Benchmark for C4H6O6 (P21)

Volume: calculated: r2SCAN+rVV10 8.27 Å³/atom | expt.: 8.66 Å³/atom (100 K, diffraction)